Calculated properties

## In2Ga2AlP5 (space group Cm), -2% biaxial strain in the (010) plane
PBEsol results
m$_e$*: 0.36 m_0

## Cd2AsI (space group P-6m2)
revPBE results
theoretical electronic band gap: 0.00 eV

## ordered Sr$_{0.75}$Ca$_{0.25}$MnO$_3$ (space group C2)
PBE+U results
net spin moment: 0.61 μB per atom

## LaTaO4 (space group Cmc21), +3% biaxial strain in the (001) plane
PBE results
unit-cell parameter a: 4.091 Å
unit-cell edge length b: 15.44 Å
c-axis lattice parameter: 5.539 Å
ρ: 7.285 g/cm^3
average nearest-neighbor distance: 2.054 Å
distance from oxygen to the closest atom in its first coordination shell: 1.924 Å
experimental value: LaTaO4 (Cmc21): a = 3.935, b = 14.757, c = 5.633 Å (diffraction, on the paper's own axes)

## alpha-LiFePO$_4$, (100) plane strained biaxially by +1.6%
PBE results
remark: not the ground state
distance from Fe to its farthest first-shell neighbor: 2.292 Å
out-of-plane strain ε$_⊥$ for the (100) orientation: -1.431 %

## CdAlS$_2$Cl (space group P2/m)
LDA results
cell volume per atom: 21.6 A^3/atom

## Sn$_2$ZrSiGe$_4$ (space group Cm), Cm ordered phase, 0% dissimilar pairs
PBEsol results
ΔH$_f$: 0.06 eV atom⁻¹

## Li3TaO4 (space group Pmn21), +1% uniaxial strain along [001], other dimensions held
PBE results
remark: doubtful
hole effective mass (harmonic mean over directions): 3.323 m_0

## Mn2CoNi (space group P2/m)
PBE results
remark: not the ground state
cell volume per atom: 11.4 A^3/atom

## InGa3N3As (space group P3m1)
PET-OMat-S (machine-learned potential) results
elastic stiffness coefficient c$_{44}$: 50.16 GPa
Hill-averaged Poisson ratio: 0.289
hardness (Vickers, empirical estimate): 7.938 GPa
polycrystalline longitudinal elastic wave velocity v$_l$: 5.467 km/s
isotropic aggregate V$_S$: 2.977 km/s
Θ$_D$ (elastic): 397.1 K

## VMnFe4 (space group P-6m2)
PBEsol results
remark: doubtful
largest on-site spin moment: 2.742 μ_B

## K$_3$TeF (space group Pm$\bar{3}$m), (001) plane strained biaxially by -1.2%
PBE+D3(BJ) results
hole effective mass (harmonic mean over directions): 0.659 m_0
elastic strain energy: 1.449 meV/atom
average in-plane stress (tensile positive): -0.696 GPa

## Y$_{11}$Fe$_4$In$_9$ (space group Cmmm)
PBE results
cell volume per atom: 24.1 A^3/atom

## KI (space group Fm-3m), at 8 GPa
HSE06@PBE results
theoretical min. direct gap: 5.739 eV
experimental value: KI (rocksalt, Fm-3m) at ambient pressure: band gap = 6.3 eV (80 K, direct, Γ15(3/2)-Γ1 interband threshold, optical absorption)

## Ba$_2$HfPbO$_6$ (space group P4/mmm)
PBEsol results
ρ: 8.402 g/cm^3
average nearest-neighbor distance: 2.252 Å
unit-cell parameter a: 5.950 Å
c-axis lattice parameter: 4.222 Å
average distance from the Hf site to its 6 nearest neighbors: 2.069 Å

## KRbAu2 (space group Fm-3m), -2.4% biaxial strain in the (001) plane, other dimensions held
PBEsol+D3 results
remark: without LO-TO splitting
top zone-centre optical mode: 158 cm⁻¹

## TbYAl$_4$ (space group P6/mmm), (11$\bar{2}$0) plane strained biaxially by -1.2%
PBEsol results
cell volume per atom: 20.1 A^3/atom

## MnSnSe$_3$ (space group R3), uniaxially strained by +1% along [0001]
PBE results
cell volume per atom: 25.0 A^3/atom

## ordered Mg$_{0.5}$Hg$_{0.5}$Se (space group Pm), (001) plane strained biaxially by +0.5%
PET-OMat-S+D3(BJ) (machine-learned potential) results
elastic strain energy: 0.320 meV/atom
average in-plane stress (tensile positive): 0.368 GPa

## Sc$_2$PbSnO$_6$ (space group R3)
MACE-MPA-0 (machine-learned potential) results
bulk modulus K: 138 GPa

## MnFeCo$_2$ (space group P2/m)
MEAM (force field) results
modulus of rigidity (Hill average): 58.34 GPa
Young's modulus (Voigt–Reuss–Hill average): 158.9 GPa
Hill-averaged Poisson ratio: 0.362
polycrystalline longitudinal elastic wave velocity v$_l$: 5.689 km/s
isotropic aggregate V$_S$: 2.646 km/s
Θ$_D$ (elastic): 394.3 K

## ordered ZnS$_{0.5}$Se$_{0.5}$ (space group P3m1), under an applied pressure of 1 GPa
HSE06 results
theoretical min. direct gap: 2.521 eV

## ordered AlAs$_{0.5}$Sb$_{0.5}$ (space group R3m), (0001) plane strained biaxially by -0.75%
LDA results
cell volume per atom: 25.3 A^3/atom

## MgZn$_2$O$_3$ (space group P6$_3$mc), under an applied pressure of 12 GPa
PBEsol results
m$_e$*: 0.23 m_0

## Ga$_4$Al$_2$P$_5$Sb (space group Cm), (010) plane strained biaxially by +1.6%
vdW-DF-C09 results
hole effective mass (harmonic mean over directions): 0.191 m_0

## InS (space group P$\bar{6}$m2)
r2SCAN+rVV10 results
theoretical min. direct gap: 1.151 eV
experimental value: InS (orthorhombic, Pnnm): smallest direct gap = 2.58 eV (single crystal, 10 K, optical absorption)

## TaS$_2$, free-standing 2D crystal
r2SCAN results
E$_{vac}$ − E$_F$: 6.08 eV

## AlSc$_3$O$_6$ (space group R3)
PBE results
m$_e$*: 2.42 m_0

## Co$_3$NiB$_2$ (space group Fmm2), uniaxially strained by +0.75% along [010]
PBE results
cell volume per atom: 8.7 A^3/atom

## Al$_2$Se$_2$Te (space group R$\bar{3}$m)
PBE+D3(BJ) results
electronic DOS in a window of about ±0.2 eV centered on the Fermi energy: 0.176 states/eV per atom

## Ge7Si (space group Amm2), +4.5% shear strain between [001] and [100]
r2SCAN results
elastic strain energy: 9.781 meV/atom
shear component of the stress tensor: 3.074 GPa

## TiV$_3$O$_8$ (space group Cm)
PBEsol results
electronic DOS in a window of about ±0.4 eV centered on the Fermi energy: 0.425 states/eV per atom
spin polarisation of the electronic states near the Fermi level: 84.63 %
largest on-site spin moment: 1.066 μ_B